First-principles data

compound	space group	system	functional	remark	result	experiment
chalcopyrite AgGaS$_{2}$	I-42d	(1 1 0) slab, 10.0 Å film	PBEsol	-	theoretical smallest direct gap 1.711 eV	bulk AgGaS2 (chalcopyrite, I-42d): band gap = 2.76 eV
ordered Hf$_{0.5}$Zr$_{0.5}$S$_{2}$	C2/m	isolated sheet, 3 layers	PBE+D3(BJ)	-	mean NN distance 2.541 Å; thickness excluding van der Waals radii 14.42 Å; average interlayer spacing 5.750 Å	-
La1 Nb1 O4	I4$_{1}$/a	(0 0 1) slab, 8.6 Å film	PBEsol	-	CBM depth below vacuum 2.97 eV	-
C1 N1 V1 W1	R3m	(11-20) slab, 6.0 Å film	PBE	doubtful: it includes the strain energy of another functional's geometry	surface energy 2.12 J m-2	-
zincblende HgTe	-	(1 1 0) slab, 11.8 Å film	LDA	-	ionization energy 4.95 eV	HgTe (F-43m): ionisation energy = 5.5 eV (photoelectric threshold)
ordered Sc$_{0.5}$In$_{0.5}$N	R-3m	(10-10) slab, 4.7 Å film	r²SCAN+D3(BJ)	-	theoretical VBM–CBM gap 0.00 eV	-
In1 N4 Sc1 Y2	I-4m2	(1 0 0) slab, 9.6 Å film	LDA	-	CBM depth below vacuum 2.93 eV	-
fcc Ag	-	(0 0 1) slab, 6.1 Å film	rev-vdW-DF2	-	work function φ 4.61 eV	work function = 4.64 eV (fcc, single crystal, (001) face)
S5 Te3 Ti1 V1 W2	Cm	-	r²SCAN+rVV10	doubtful: it includes the strain energy of another functional's geometry	ΔE$_{f}$ -0.75 eV/atom	-
Ag2 Ga1 In1 Se4	I-4	neutral vacancy on the Ga sublattice, 32-atom cell, from the pure elements	PBEsol	-	E$_{form}$ 3.28 eV	-
Ge1 Si1 Ti1	Fdd2	(0 1 0) slab, 4.3 Å film	r2SCAN	-	N(E) within ~0.2 eV of E$_{F}$ 0.638 states/eV per atom	-
chalcopyrite MgSiAs$_{2}$	-	neutral Si on the As site, 32-atom cell, from the pure elements	r2SCAN	doubtful: it includes the strain energy of another functional's geometry	E$_{form}$ 1.97 eV	-
Ga4As3Sb	R3m	Te substituting for As (site 2 of 3), 1 in 12	r2SCAN	doubtful	energy of substitution 0.77 eV	-
Cd1 Mg2 O4 Zn1	P3m1	(11-20) slab, 4.9 Å film	PBE0@PBE	-	CBM depth below vacuum 3.07 eV	-
InGaAs2	P1	-	HSE06+D3(BJ)	-	theoretical largest E$_{g}$ near the Fermi energy 0.558 eV; theoretical energy of the lowest unoccupied state relative to the highest occupied state 0.558 eV	Ga0.5In0.5As (alloy): band gap = 0.8 eV (polycrystal, 100 K, direct, n = 5e16 to 2.5e18 cm-3, photoconductivity)
anti-CdCl2-type Cs$_{2}$O	-	(11-20) slab, 10.3 Å film	r2SCAN	-	ionization energy 2.17 eV	-
δ-TiN	-	(0 0 1) slab, 4.2 Å film	PBE	-	N(E) within ~0.2 eV of E$_{F}$ 0.562 states/eV per atom	-
ordered Sn$_{0.125}$Ge$_{0.625}$Si$_{0.25}$	Cm	In atom occupying a Ge lattice site (site 2 of 3), 5% In	PBE	doubtful	N(E) within ~0.4 eV of E$_{F}$ 0.122 states/eV per atom	-
ordered Mo$_{0.875}$W$_{0.125}$	Im-3m	-	PBEsol	-	N(E) within ~0.4 eV of E$_{F}$ 0.644 states/eV per atom	-
Mg3Cd3SeTe5	P3m1	Ga substituting for Mg (site 2 of 3), 1 in 9	PBEsol	doubtful	total spin moment per cell 0.334 Bohr magnetons; highest spin magnetic moment among all atomic sites 0.073 Bohr magnetons	-
Ag1 F2 Li1	I-42d	-	PBE	-	ε$_{∞}$ (isotropic average) 2.789; directionally averaged long-wavelength refractive index 1.670	-
ordered W$_{0.5}$Mo$_{0.5}$Se$_{2}$	Pmma	isolated sheet, 1 layer	LDA	-	theoretical VBM–CBM gap 1.50 eV	W0.5Mo0.5Se2 (monolayer, P63/mmc): optical gap = 1.65 eV (monolayer, 12 K, photoluminescence)
Sb1 Te1 Th1	P4/nmm	neutral vacancy on the Th sublattice, 24-atom cell	r2SCAN	-	avg. 1NN radial relaxation around the defect (+ outward, − inward) 0.006 Å; displacement d$_{max}$ of the most displaced host atom 0.097 Å	-
Zn3S2Se	P3m1	neutral Zn interstitial, 36-atom cell	PBEsol+D3	-	theoretical largest E$_{g}$ near the Fermi energy 0.824 eV; theoretical energy of the lowest unoccupied state relative to the highest occupied state 0.668 eV	-
C1 Cr1 N3 Ti3	Cm	(0 1 0) slab, 4.5 Å film	r2SCAN	-	total magnetic moment per atom 0.24 Bohr magnetons per atom	-
ordered InP$_{0.5}$Sb$_{0.5}$	-	thin film exposing the (11-20) face, about 9 Å thick ({110} on the underlying cubic axes), with Bi for the outermost Sb	revPBE+D3(BJ)	-	ionization energy 4.50 eV	-
IrPtSi2	P21/m	(010) surface, 7.1 Å film	LDA	-	work function φ 5.11 eV	-
Ge2 Si4 W3	C2/m	(0 1 0) slab, 6.8 Å film	SCAN	-	work function φ 4.40 eV	-
As1 Br1 Zn2	R3m	isolated sheet, 2 layers	PBE+D3(BJ)	-	cleaving energy 0.32 J m-2	-
As2 Te3	C2/m	-	r²SCAN+D3(BJ)	doubtful: the gap is so narrow that the bands may be inverted	direction-averaged hole mass m$_{h}$ (harmonic mean) 0.111 m₀	hole mass = 0.5 m_e
Au2S3	Fdd2	(010) surface, 3.6 Å film	MACE-MPA-0 (machine-learned potential)	-	surface energy 0.34 J m-2	-
Cu4 O10 S1 Se1	Cm	-	PBE	-	theoretical VBM–CBM gap 0.00 eV	-